CAM-B3LYP run on ZnInGaSnN₄ in Pm, no. 6 finished: calculated bandgap = 3.5 eV
HSE06@PBE run on Ga₂TeSe in P6₃mc, no. 186 finished: calculated bandgap = 1.1 eV; vs observed: GaTe0.5Se0.5 (alloy, monoclinic, C2/m): band gap = 1.8 eV (nanostructure, photoluminescence)
PBEsol+DMFT run on LaTiAl2O6 in P4/mmm finished: calculated bandgap = 0.6 eV
r2SCAN+D3(BJ) run on MoS₂ in P6̄m2, no. 187 finished: calculated bandgap = 1.1 eV
DFT-r2SCAN run on VWCN in P3m1, on the lattice of NbWCN finished: calculated bandgap = 0.0 eV
DFT-r2SCAN run on Na₂Sc₂As₂O in I4/mmm, no. 139, +3.6% uniaxial strain along [001] finished: calculated bandgap = 0.0 eV
WC run on B1 RbF, +2% uniaxial strain along [110], other dimensions held finished: calculated bandgap = 5.6 eV; vs observed: unstrained RbF (rock salt, Fm-3m): band gap = 10.3 eV (mostly low-temperature values)
DFT-HSE06 run on Mg₂Sc₃MnS₈ in R3̄m, no. 166, at 3 GPa finished: calculated bandgap = 0.0 eV
r2SCANh run on Ba₂Bi₂O₅ in P2₁/c, no. 14, -0.75% uniaxial strain along [010] finished: calculated bandgap = 2.9 eV
DFT-PBEsol run on Pd₃Pt in P6₃/mmc, no. 194 finished: calculated bandgap = 0.0 eV
DFT-r2SCAN run on Au7Cu2 in P-31m finished: calculated bandgap = 0.0 eV
RS-DDH run on CS2 in Pbcn finished: calculated bandgap = 5.6 eV
DD-RSH-CAM run on cubic CaSiO₃ perovskite in Pm3̄m, no. 221, -3% uniaxial strain along [001] finished: calculated bandgap = 7.6 eV
rev-vdW-DF2 run on PdS₂O₅ in C2/c, no. 15 finished: calculated bandgap = 0.6 eV
DFT-r2SCAN run on NbCo₂NiSi₅ in P3m1, no. 156, +1.5% uniaxial strain along [1-100], other dimensions held finished: calculated bandgap = 0.0 eV
DFT-HSE06 run on Ti2MoRuN4 in P-6m2 finished: calculated bandgap = 0.0 eV
MS-B86bl run on MgCoIrSn in F4̄3m, no. 216 finished: calculated bandgap = 0.0 eV
vdW-DF-cx run on Ti₄MnSe₈ in R3̄m, no. 166 finished: calculated bandgap = 0.0 eV
B3LYP run on Ni2In-type SrF₂ finished: calculated bandgap = 8.4 eV
mBJ run on ZnSiO3 in Ibam, +2% uniaxial strain along [001], other dimensions held finished: calculated bandgap = 5.8 eV
r2SCAN+D3(BJ) run on CsCuC₂ in P4₂/mmc, no. 131 finished: calculated bandgap = 1.8 eV
GW (G0W0@HSE06) run on In₃Al₂P₃Sb₂ in Imm2, no. 44, +1% uniaxial strain along [100] finished: calculated bandgap = 1.3 eV
DFT-HSE06 run on C₁₀H₈Br₂F₂Sb₂Pt in P1̄, no. 2 finished: calculated bandgap = 0.5 eV
B3PW91 run on SnY4S7 in P-3m1, at 1 GPa finished: calculated bandgap = 2.5 eV
DFT-PBEsol run on Ni₂Au₃CuSn₆ in P3̄1m, no. 162, +0.5% biaxial strain in the (0001) plane finished: calculated bandgap = 0.0 eV
MS-PBEl run on hexagonal Mn3Ge in P63/mmc, -0.75% uniaxial strain along [0001] finished: calculated bandgap = 0.0 eV; vs observed: unstrained Mn3Ge (phase not stated): band gap = 0 eV (a metal, no gap)
optB88-vdW run on La₄Ru₃Cu in Pmm2, no. 25 finished: calculated bandgap = 0.0 eV
DFT-HSE06 run on Hf3SnSe7Te in P3m1, +1.6% biaxial strain in the (0001) plane finished: calculated bandgap = 0.0 eV
HSE03 run on FeMg₆Ge₂ in P6̄2m, no. 189, -4.5% biaxial strain in the (11-20) plane, other dimensions held finished: calculated bandgap = 0.0 eV
DFT-r2SCAN run on Zr₂TiMoN₄ in P2/m, no. 10 finished: calculated bandgap = 0.0 eV
HISS run on NpAs in Fm-3m finished: calculated bandgap = 0.0 eV
MS-B86bl run on AsOF in P21 finished: calculated bandgap = 3.9 eV